First-principles data

According to LDA, W4Ru2CoCu [No. 38] has a density of electronic states g(E) within roughly 0.2 eV on either side of the Fermi level of 0.741 states/eV per atom.
According to PET-OMat-S+D3(BJ) (machine-learned potential), GeGaBiSe [P3m1] (on the lattice of GeGaSbSe) has a GH of 18.65 GPa, a modulus of elasticity (Hill average) of 48.42 GPa, a C11 of 79.15 GPa, a C12 of 27.90 GPa, a C13 of 27.07 GPa and a C33 of 48.26 GPa.
At the r²SCAN+rVV10 level, ZrSnSe4 [No. 10] (lattice fixed to that of ZrTiSe4) shows an average nearest-neighbour interatomic distance of 2.664 Å and a mean bond length between the Sn site and its 6 nearest neighbours of 2.684 Å.
According to r²SCAN, Cr10FeCo [No. 139] (remark: doubtful) has a crystal density of 7.814 g/cc, an average nearest-neighbour interatomic distance of 2.430 Å, a unit-cell parameter a of 4.001 Å, a length of lattice vector c of 16.85 Å and a first-shell ⟨d⟩ at the Cr site of 2.585 Å.
At the HISS level, HoNi3B2 [P6/mmm] (remark: not the ground state) shows a total magnetic moment per atom of 0.85 Bohr magnetons per atom.
At the GGA-PBEsol level, TaMnPtRh [I-4m2] shows a density of electronic states g(E) within roughly 0.4 eV on either side of the Fermi level of 0.724 states/eV per atom, a GH of 120.7 GPa, a modulus of elasticity (Hill average) of 309.4 GPa, a maximum phonon frequency at Γ (simulation cell) of 234.3 cm^-1, a maximum local spin moment of 2.799 Bohr magnetons and a Poisson's ratio νH in the Hill approximation of 0.282.
According to HLE17, Cd5HgS3Te3 [No. 8] (+0.8% (001) biaxial strain) has an effective mass of electrons of 0.14 m0.
At the revM11 level, Mg2CrTaN4 [No. 10] shows a total magnetic moment per atom of 0.00 Bohr magnetons per atom.
At the r²SCAN level, SrCaIrRh3 [R3m] (+3% biaxial strain in the (11-20) plane) shows a density of electronic states g(E) within roughly 0.2 eV on either side of the Fermi level of 1.027 states/eV per atom, an energy difference ΔE with respect to the unstrained lattice of 20.92 meV per atom and an average in-plane stress (σxx + σyy)/2 (tensile > 0) of 5.601 GPa.
According to rev-vdW-DF2, ordered FeS0.25Te0.75 [No. 99] has a density of electronic states g(E) within roughly 0.2 eV on either side of the Fermi level of 0.719 states/eV per atom, a spin polarisation of the electronic states near the Fermi level of -5.82 % and a maximum local spin moment of 1.880 Bohr magnetons.
In experiments on W0.5Mo0.5Se2 (monolayer, P63/mmc), the optical gap is 1.57 eV (monolayer, 300 K, photoluminescence). At the HSE06+D3 level, ordered W0.5Mo0.5Se2 [No. 38] shows a calculated band-gap energy of 1.50 eV.
According to r²SCAN, ordered Mg1.5Zn0.25Cd0.25IrSi [No. 8] has a unit-cell parameter a of 18.95 Å, a cell length b of 4.158 Å, a length of lattice vector c of 7.193 Å, a crystal density of 7.626 g/cc, an average nearest-neighbour interatomic distance of 2.577 Å and a lattice parameter β (conventional cell) of 112.2 degrees.